{"compound": "GaIn3N8Sc4", "space_group": "Pm", "method": "DFT (PBEsol)", "volume [Å³/atom]": 11.5}
{"compound": "Cr3Ge", "space_group": "Pm-3m", "system": "-2.25% equibiaxial strain in (111)", "method": "DFT (r2SCAN)", "volume [Å³/atom]": 11.7}
{"compound": "magnesium oxide", "space_group": "R-3m", "method": "rigid-ion Morse (force field)", "volume [Å³/atom]": 9.6, "experimental value": "MgO (Fm-3m): volume 9.34 Å³/atom (diffraction)"}
{"compound": "MgTe2Zn", "space_group": "P-4m2", "method": "PET-OMAD-S (machine-learned potential)", "volume [Å³/atom]": 30.6}
{"compound": "C3Cr2Nb2Si", "space_group": "P3m1", "system": "-0.5% equibiaxial strain in (0001)", "method": "PET-OMat-S (machine-learned potential)", "volume [Å³/atom]": 11.2}
{"compound": "O9Pb3Ru2Sn", "space_group": "P4/mmm", "system": "+4.5% equibiaxial strain in (001)", "method": "DFT (PBEsol)", "volume [Å³/atom]": 13.2}
{"compound": "As2Ga5P2Sb", "space_group": "Cm", "system": "-1.5% equibiaxial strain in (001)", "method": "MACE-MPA-0 (machine-learned potential)", "volume [Å³/atom]": 23.1}
{"compound": "GeMn3", "space_group": "P6_3/mmc", "method": "AM05", "volume [Å³/atom]": 11.5}
{"compound": "WC-type hafnium nitride", "method": "DFT (PBEsol)", "volume [Å³/atom]": 11.6, "experimental value": "HfN (Fm-3m): volume 11.53 Å³/atom (diffraction)"}
{"compound": "AlO4ScZn", "space_group": "R3m", "system": "-1% equibiaxial strain in (0001)", "method": "rigid-ion Morse (force field)", "volume [Å³/atom]": 10.5}
{"compound": "hexagonal zinc telluride", "space_group": "P6_3mc", "method": "DFT (PBEsol)", "volume [Å³/atom]": 27.9, "experimental value": "volume 27.59 Å³/atom (diffraction)"}
{"compound": "tetragonal tungsten disilicide", "space_group": "I4/mmm", "method": "DFT (PBEsol)", "volume [Å³/atom]": 13.4, "experimental value": "volume 13.48 Å³/atom (diffraction)"}
{"compound": "tantalum tetratelluride", "space_group": "P4/mcc", "method": "DFT (PBEsol)", "volume [Å³/atom]": 28.8, "experimental value": "TaTe4 (P4cc): volume 28.89 Å³/atom (diffraction)"}
{"compound": "CoFe2Ni4Pd", "space_group": "Pmmm", "method": "EAM (force field)", "volume [Å³/atom]": 11.7}
{"compound": "FeSi-type ruthenium monosilicide", "method": "MACE-MPA-0 (machine-learned potential)", "volume [Å³/atom]": 13.2}
{"compound": "BST50", "space_group": "Amm2", "system": "+0.5% equibiaxial strain in (010)", "method": "DFT (PBEsol)", "volume [Å³/atom]": 12.4}
{"compound": "Al2O5Zn2", "space_group": "P6_3/mmc", "system": "-2% equibiaxial strain in (10-10)", "method": "rigid-ion Morse (force field)", "volume [Å³/atom]": 9.9}
{"compound": "Br2MnS2Ti", "space_group": "Pmm2", "method": "DFT (LDA)", "volume [Å³/atom]": 20.3}
{"compound": "PtSe", "space_group": "Fm-3m", "method": "DFT (PBEsol)", "volume [Å³/atom]": 17.7}
{"compound": "AlBNP", "space_group": "P3m1", "system": "at 5 GPa", "method": "PET-OMAD-S+D3(BJ) (machine-learned potential)", "volume [Å³/atom]": 10.9}
{"compound": "AlGaLi2O4", "space_group": "C2/m", "system": "+2% equibiaxial strain in (001)", "method": "SevenNet-l3i5 (machine-learned potential)", "volume [Å³/atom]": 9.0}
{"compound": "AlAs3In2", "space_group": "P3m1", "method": "MACE-MPA-0+D3(BJ) (machine-learned potential)", "volume [Å³/atom]": 26.5}
{"compound": "L10 iron platinum", "method": "LAK", "volume [Å³/atom]": 14.5, "experimental value": "volume 13.80 Å³/atom (diffraction)"}
{"compound": "ThPdSn", "space_group": "F-43m", "method": "DFT (PBEsol)", "volume [Å³/atom]": 25.2}
{"compound": "Co6Fe5Pt", "space_group": "Pmmm", "method": "PET-OMat-S (machine-learned potential)", "volume [Å³/atom]": 11.8}
{"compound": "AgAuBi2K4", "space_group": "C2/m", "system": "-0.5% equibiaxial strain in (100)", "method": "DFT (PBEsol)", "volume [Å³/atom]": 34.2}
{"compound": "AgCu2Sn", "space_group": "Pm", "system": "under uniaxial strain of +1.6% in the [010] direction", "method": "DFT (LDA)", "volume [Å³/atom]": 14.9}
{"compound": "CsF5Pd2", "space_group": "Imma", "system": "+1.5% equibiaxial strain in (001)", "method": "PET-MAD-S 1.6 (machine-learned potential)", "volume [Å³/atom]": 17.6, "experimental value": "unstrained CsF5Pd2 (Imma): volume 17.03 Å³/atom (diffraction)"}
{"compound": "GeHf3N8Sn4", "space_group": "Pm", "system": "+1% equibiaxial strain in (100)", "method": "DFT (LDA)", "volume [Å³/atom]": 15.7}
{"compound": "Li3TaNb2O9", "space_group": "Cmmm", "method": "SevenNet-0 (machine-learned potential)", "volume [Å³/atom]": 12.7}
{"compound": "Al6As6GaP", "space_group": "Cm", "method": "AM05", "volume [Å³/atom]": 22.9}
{"compound": "perovskite F3FeRb", "method": "SevenNet-0 (machine-learned potential)", "remark": "not the ground state", "volume [Å³/atom]": 15.2}